When MoO₃Sc (R3̄, no. 148) is calculated with r2SCAN+U, the net magnetic moment is 0.00 μB per atom. We ran r2SCAN on Bi₃Na₈Nb₅O₂₄ (R3, no. 146) and found that its density is 5.14 g/cm³, its energy above competing phases is 35 meV/atom and its cohesive energy is 5.05 eV/atom. We ran r2SCAN on ZrCuSb2 (Pmmn) and found that its density is 7.74 g/cm³, its energy above competing phases is 101 meV/atom, its cohesive energy is 4.04 eV/atom and its states at Fermi level is 0.44 per eV per atom. When MgTa6Se3 (I4/mmm) is calculated with r2SCAN+rVV10, the formation energy is -0.50 eV per atom. When CoSnTe (Pbca, no. 61) is calculated with r2SCAN, the net magnetic moment is 0.00 μB per atom. When a H interstitial in half-Heusler IrSbTi is calculated with the study of a defect (r2SCAN, against HSE06's band edges), the defect's formation energy in mid-gap, under the growth that favours it is 1.71 eV. When MoO₃ (P6₃/m, no. 176) is calculated with r2SCAN+U+rVV10, the net magnetic moment is 0.00 μB per atom. When the (021) surface of VRu2Ir2 (C2/c) is calculated with r2SCAN, the surface energy is 3.00 J/m². When a neutral N-site vacancy in HfLi₂LuN₃ (R3m, no. 160) is calculated with r2SCAN, the change of the net moment by a vacancy is 0.00 μB. We ran r2SCAN on the FeHfSn(210) surface (F4̄3m, no. 216) and found that its work function is 4.01 eV. We ran r2SCAN on a H interstitial in CaNi₄Y (F4̄3m, no. 216) and found that its binding energy of one added H atom is 0.40 eV and its volume that one added H atom takes up is 5.0 Å³. When O5PTa (P21/c) is measured, the volume is 14.08 Å³/atom (diffraction). We ran r2SCAN on O₅PTa (P2₁2₁2₁, no. 19) and found that its volume is 14.3 Å³ per atom. We ran r2SCAN on FeIr₂ (Immm, no. 71) and found that its shear modulus is 140 GPa and its Young's modulus is 359 GPa. When WMnB (Pnma) is calculated with r2SCAN, the net magnetic moment is 0.64 μB per atom. We ran r2SCAN on HfIr₂Mn (Fm3̄m, no. 225) and found that its calculated band gap is 0.00 eV. We ran r2SCAN+D4 on AuCu₂Te₃ (Cmcm, no. 63) and found that its barrier to sliding is 3.30 meV/Å² and its barrier to sliding, at the harder gap if there are two is 3.30 meV/Å². We ran r2SCAN on AlBr₆Cl₂Pa (Pm, no. 6) and found that its density is 3.76 g/cm³, its energy above competing phases is 37 meV/atom and its cohesive energy is 3.63 eV/atom. When luzonite-type As₄Ga₃In is calculated with a fit to the RPA's screening (on r2SCAN's bands), the inverse range of the screening is 1.18 Å⁻¹. When reidite (O₄SiZr) is calculated with a fit to the RPA's screening (on r2SCAN's bands), the inverse range of the screening is 1.51 Å⁻¹. When In18MoN20 (Pmn21) is calculated with r2SCAN, the density is 6.60 g/cm³, the energy above competing phases is 36 meV/atom and the cohesive energy is 3.80 eV/atom. We ran an optimally tuned hybrid with spin-orbit coupling on O₆RbTaTe (Imma, no. 74) and found that its calculated band gap is 4.93 eV. We ran r2SCAN on Au₂C₂Ir₂Ti₃ (P3̄m1, no. 164) and found that its density is 12.99 g/cm³, its cohesive energy is 6.16 eV/atom and its states at Fermi level is 0.293 per eV per atom. When As₃Fe₃GeMn (Pm, no. 6) is calculated with r2SCAN, the shear modulus is 67 GPa and the Young's modulus is 159 GPa. We ran r2SCAN+U+rVV10 on CaCuI₂O₂Sr (I4mm, no. 107) and found that its formation energy is -2.01 eV per atom.